DFT results

r2SCAN meta-GGA run on GaZr (space group No. 123), at the lattice parameters of ZrAl finished: density of states N(E) averaged over approximately E_F ± 0.2 eV = 0.585 states/eV per atom, Fermi-surface average of v_F = 6.070 10⁵ m/s, unscreened plasma energy averaged over polarisation directions = 5.826 eV, free-carrier plasma energy in the ab plane = 6.240 eV, intraband plasma energy for polarisation parallel to the c axis = 4.894 eV, direction-averaged ρλ = 9.991 10⁻¹⁶ Ω m²
EAM (force field) run on AuCo2Fe2Ti (space group No. 44) finished: volume = 13.2 Å³/atom
HSE06 hybrid DFT run on Ba2CuHg (space group No. 160) finished: formation enthalpy = -0.27 eV per atom
DFT (PBEsol) run on CuIr2Y2 (space group No. 71), -3% [010] uniaxial strain finished: lowest ω_opt(Γ) (< 0 if imaginary) = 87.18 cm-1
PET-OMAD-S (machine-learned potential) run on Sr4Zn (space group No. 87) finished: incompressibility = 14 GPa
rVV10 run on HfSe2Te2Zr (space group No. 10) (remark: without LO-TO splitting) finished: highest Γ-point phonon frequency = 214 cm-1
HSE06 hybrid DFT run on AgCuNiTa (space group No. 119), at the lattice parameters of TaRhNiCu finished: density of states N(E) averaged over approximately E_F ± 0.2 eV = 0.296 states/eV per atom, spin polarisation near the Fermi level = 16.66 %, maximum local spin moment = 0.504 μB
vdW-DF2 run on VAsO5 (space group P4/nmm) finished: formation enthalpy = -1.75 eV per atom
DFT (PBEsol) run on Cu2GeTe4Zn (space group No. 121), -0.75% [100] uniaxial strain finished: strain energy E_s = 0.209 meV atom⁻¹, longitudinal stress in uniaxial tension (+) or compression (−) = -0.332 GPa
GW (G₀W₀@r2SCAN) run on ordered Mg0.75Zn0.25O (space group No. 221), -4.5% strain along [111], no Poisson relaxation finished: calculated bandgap energy = 5.22 eV
PET-OMat-S (machine-learned potential) run on CaSiSr (space group No. 216) finished: formation enthalpy = -0.39 eV per atom
r2SCAN+SOC run on Co2PbSn3 (space group No. 42), at a pressure of 4 GPa finished: calculated bandgap energy = 0.00 eV
DFT (PBEsol) run on Cu2Hf3Rh4Zr3 (space group No. 139) finished: density of states N(E) averaged over approximately E_F ± 0.4 eV = 0.801 states/eV per atom, G_Hill = 45.51 GPa, Young's modulus (Voigt–Reuss–Hill average) = 125.2 GPa, max. Γ phonon freq. (computed cell) = 198.8 cm-1, mixing enthalpy with respect to P4/mmm Hf3Rh2Cu and P4/mmm Zr3Rh2Cu = 0.103 meV atom⁻¹, ν (Hill average) = 0.376
r2SCAN meta-GGA run on As3CuPb2 (space group No. 9), biaxially strained by +3% in the (010) plane finished: volume = 28.4 Å³/atom
rVV10 run on S2Te2WZr (space group No. 156) finished: lowest ω_opt(Γ) (< 0 if imaginary) = 20.34 cm-1
r2SCAN meta-GGA run on CsNa2O6RbTi2 (space group No. 38) finished: volume = 15.3 Å³/atom
DFT (PBEsol) run on KScTe2 (space group P-3m1) finished: calculated direct band gap = 1.006 eV
r2SCAN meta-GGA run on Hf3NbCN3 (space group Immm) finished: formation enthalpy = -1.58 eV per atom
SevenNet-0 (machine-learned potential) run on AlNNb2 (space group No. 166) (remark: doubtful: it relaxed to a cell whose proportions differ from the given one's by over 8%) finished: elastic stiffness constant C44 = 46.79 GPa, ν (Hill average) = 0.397, speed of sound (longitudinal, polycrystalline) = 6.194 km/s, aggregate shear-wave velocity V_S = 2.560 km/s, θ_D^el = 353.8 K
MS2 run on AsNbOs (space group No. 216) finished: calculated bandgap energy = 0.36 eV
HSE06 hybrid DFT run on wurtzite GaP, biaxially strained by -1.5% in the (10-10) plane finished: calculated bandgap energy = 1.97 eV [lab value: GaP (P63mc): band gap 2.19 eV (nanostructure, film, 10 K, photoluminescence excitation)]
optB88-vdW run on CoMgZr (space group No. 63), at a pressure of 9 GPa finished: volume = 16.7 Å³/atom
evGW0@PBEsol run on CuH6IrK2 (space group No. 164) finished: calculated bandgap energy = 3.74 eV
HSEsol run on ordered Ga0.5Al0.5N (space group No. 59), at a pressure of 4 GPa finished: calculated direct band gap = 3.876 eV
HSE06 hybrid DFT run on LuSe8V2Y (space group No. 82) finished: calculated direct band gap = 0.877 eV
r2SCAN meta-GGA run on ordered Ga0.25In0.75As (space group No. 10), at a pressure of 6 GPa (remark: without LO-TO splitting) finished: highest Γ-point phonon frequency = 221 cm-1
DFT (PBEsol) run on AlB (space group No. 166) finished: density of states N(E) averaged over approximately E_F ± 0.2 eV = 0.195 states/eV per atom, Fermi-surface average of v_F = 12.91 10⁵ m/s, G_Hill = 94.28 GPa, Young's modulus (Voigt–Reuss–Hill average) = 232.0 GPa, elastic stiffness constant C11 = 373.9 GPa, elastic stiffness constant C12 = 63.98 GPa
r2SCAN meta-GGA run on TiNb2Mn3 (space group P4/mmm), -1% uniaxial strain along [100] finished: magnetic moment = 0.07 Bohr magnetons per atom
PBEsol+SOC run on Ti2PdAl3 (space group R-3m) finished: magnetic moment = 0.26 Bohr magnetons per atom
HSE06 hybrid DFT run on ClMgO6Tl (space group No. 149) finished: elastic stiffness constant C44 = 16.91 GPa, ν (Hill average) = 0.367, speed of sound (longitudinal, polycrystalline) = 5.564 km/s, aggregate shear-wave velocity V_S = 2.552 km/s, θ_D^el = 388.9 K
SevenNet-l3i5 (machine-learned potential) run on AlTiZn (space group No. 187), at the lattice parameters of TiZnGa (remark: without LO-TO splitting) finished: highest Γ-point phonon frequency = 365 cm-1
HSE06 hybrid DFT run on IO3Rb (space group No. 31) finished: threshold energy for strong absorption (10 per micrometer) = 3.980 eV, reflectance (589 nm) = 12.40 %, 589 nm refractive index = 2.087, extinction coefficient at 589 nm = 0.000, 193 nm refractive index = 1.912, extinction coefficient at 193 nm = 0.869